crystal & space group & system & theory & remark & average volume per atom [Å³/atom] & expt. \\
\hline
HgInPSe & R3m & - & r2SCAN & - & 27.4 & - \\
Cs₄Mg₂Zn₂As₃P & Fmm2 & - & HSE06 & - & 30.0 & - \\
InAsO₄ & I4₁/a & - & r2SCAN & - & 10.9 & - \\
TaNb3AsP3 & Cm & - & PBEsol & - & 15.9 & - \\
Pb₄Zn₂S₃Se₃ & P3m1 & - & MACE-MPA-0 (machine-learned potential) & - & 31.5 & - \\
CuGa3Sb2Se2 & P-4m2 & - & PBEsol+D3(BJ) & - & 24.3 & - \\
CsCo2P2 & I4/mmm & -1.6% uniaxial strain along [001] & PBEsol & - & 18.7 & - \\
CO₂ & P4₂/mnm & P = 2 GPa & r²SCAN+D3(BJ) & - & 12.2 & CO2 (Pa-3) at ambient pressure: volume 14.82 Å³/atom (150 K, diffraction) \\
Zr₃ZnC & Pm3̄m & - & LDA & - & 17.4 & - \\
Mo₃Mn & Cmmm & - & HSE06 & doubtful & 15.4 & - \\
Li₃LaAs₂ & P3̄m1 & - & LDA & - & 18.2 & - \\
InBiCl6 & P312 & - & BEEF-vdW & - & 31.8 & - \\
SnGeSeTe & Pmn2₁ & - & rVV10 & - & 29.3 & - \\
CsPbBr3 & Cmcm & +1.2% biaxial strain in the (010) plane & PET-MAD-S 1.6 (machine-learned potential) & - & 38.9 & unstrained CsPbBr3 (Pnma): volume 39.66 Å³/atom (293 K, diffraction) \\
FrKBr₂ & R3̄m & - & vdW-DF2 & - & 45.0 & - \\
V2Ni & Fmmm & -1% biaxial strain in the (010) plane & PET-OMat-S (machine-learned potential) & - & 12.3 & - \\
TaSnSi₂CGe₃ & Cm & - & r2SCAN & - & 20.9 & - \\
Sb₂GaN₂As & P3m1 & - & LDA & - & 18.6 & - \\
LiSnP & P6₃mc & - & PET-OMAD-S (machine-learned potential) & doubtful: it relaxed to a cell whose proportions differ from the given one's by over 8% & 18.9 & - \\
Hf4RhCd & P4/mmm & - & SG4 & - & 19.7 & - \\
MoP & P6₃/mmc & - & PBEsol & - & 14.1 & MoP (P-6m2): volume 14.35 Å³/atom (diffraction) \\
Mg₂SnGeAs₄ & I4̄ & - & TM & - & 25.8 & - \\
IrAlS & Pmn2₁ & - & AM05 & - & 15.9 & - \\
wolframite-type InVO₄ & - & - & r2SCAN & - & 11.0 & InVO4 (Cmcm): volume 13.53 Å³/atom (diffraction) \\
hcp Au & - & - & LDA & - & 16.9 & volume 17.77 Å³/atom (diffraction) \\
PtGe & P213 & - & r2SCAN & - & 16.5 & PtGe (Pnma): volume 16.08 Å³/atom (diffraction) \\
In₅Al₂GaN₈ & Cm & - & HISS & - & 13.3 & - \\
AgTl₄AlSe₈ & P4̄2m & - & optPBE-vdW & - & 30.5 & - \\
TiRhCu & C2/c & (010) in-plane biaxial strain of +4.5% & r²SCAN+D3(BJ)-ATM & - & 14.5 & - \\
Cu₂InGaS₄ & I4̄ & -0.75% [110] uniaxial strain & PBEsol & - & 19.4 & - \\
YZrZn₂ & Fm3̄m & - & HISS & - & 20.5 & - \\
Y₃Sc₂Al₂N₇ & R3̄m & - & r²SCAN+D3(BJ)-ATM & - & 11.8 & - \\